With DFT-HSE06, we obtain for ZnInAsTe [R3m] a computed minimum direct energy gap of 1.02 eV.

Calculations on antifluorite Be2C with DFT-HSE06 yield a computed minimum direct energy gap of 5.14 eV.

With DFT-HSE06, we obtain for cubic Sb1 Sc3 Te3 [I4132] a computed minimum direct energy gap of 0.05 eV.

Calculations on cubic As1 Be1 Li1 [F-43m] with r2SCANh yield a computed minimum direct energy gap of 3.60 eV, a computed band-gap energy (incl. SOC) of 1.65 eV, a calculated density of 3.53 g/cm³ and a decomposition energy ΔEd (compound minus competing phases) of 68 meV per atom. In experiments on As1 Be1 Li1 (ZrSiS type, P4/nmm), the density is 3.41 g/cm³ (single crystal).

With r2SCANh, we obtain for orthorhombic Hg1 O4 S1 [Pmn21] a computed minimum direct energy gap of 3.45 eV, a computed band-gap energy (incl. SOC) of 2.88 eV, a calculated density of 6.44 g/cm³ and a decomposition energy ΔEd (compound minus competing phases) of -68 meV per atom. Experimentally, it has a band gap of 4.13 eV (298 K, UV-Vis-NIR transmittance) and a density of 6.47 g/cm³ (orthorhombic, 298 K).

With DFT-HSE06, we obtain for orthorhombic Ba3 Se7 Th1 [Imm2] a computed minimum direct energy gap of 1.78 eV.

With DFT-HSE06, we obtain for monoclinic ordered Mg0.4Hg0.2Zn0.4Se [C2] a computed minimum direct energy gap of 2.29 eV and a computed band-gap energy (incl. SOC) of 2.16 eV.

With DFT-HSE06, we obtain for RbPbIO6 [P312] a computed minimum direct energy gap of 3.27 eV, a computed band-gap energy (incl. SOC) of 3.20 eV, a calculated density of 5.28 g/cm³ and a decomposition energy ΔEd (compound minus competing phases) of 30 meV per atom.